Simulation summary

Cl6In2RbTi in #146, -0.75% biaxial strain in the (0001) plane; MACE-MPA-0 (machine-learned potential); volume: 33.1 Å³/atom
Pt4Ru5 in #139; vdW-DF3-opt1; volume: 14.2 Å³/atom
ScFe2Ga4 in I4/mmm; DFT-PBEsol; volume: 14.1 Å³/atom
CoRu3Ti3W in #99; MACE-MPA-0 (machine-learned potential); volume: 14.3 Å³/atom
Mn3CoSn4 in P4/mmm; SOGGA; volume: 16.3 Å³/atom
PtS6SnTi in #146, +2% biaxial strain in the (0001) plane; HSE06+D3; volume: 21.5 Å³/atom
CaFe2Si2 in I4/mmm, -1% uniaxial strain along [001]; hybrid DFT (HSE06) (remark: doubtful); volume: 15.5 Å³/atom
CuNdPb in #194; DFT-PBEsol (remark: not the ground state; doubtful); volume: 23.7 Å³/atom
triclinic CaGe2O5; DFT-PBEsol; volume: 11.5 Å³/atom [lab value: volume 11.35 Å³/atom (diffraction)]
LaP4ScY2 in #74; PET-OMAD-S (machine-learned potential); volume: 22.4 Å³/atom
Ir8Ni in #139, +0.75% uniaxial strain along [100]; GFN1-xTB (tight binding); volume: 15.2 Å³/atom
C14 Os2Y, +3.6% biaxial strain in the (0001) plane; optB88-vdW; volume: 18.5 Å³/atom
Fe2GeZr in #225; hybrid DFT (HSE06); volume: 13.2 Å³/atom
rammelsbergite (nickel diarsenide) in #58, +0.75% biaxial strain in the (001) plane; DFT-PBEsol; volume: 16.2 Å³/atom [lab value: unstrained NiAs2 (Pnnm): volume 16.29 Å³/atom (diffraction)]
S6Se4Sn3Ta2 in #156, at 1.5 GPa; r²SCAN+rVV10; volume: 21.9 Å³/atom
CoNiAl2 in Pmma; PET-OMat-S (machine-learned potential); volume: 11.8 Å³/atom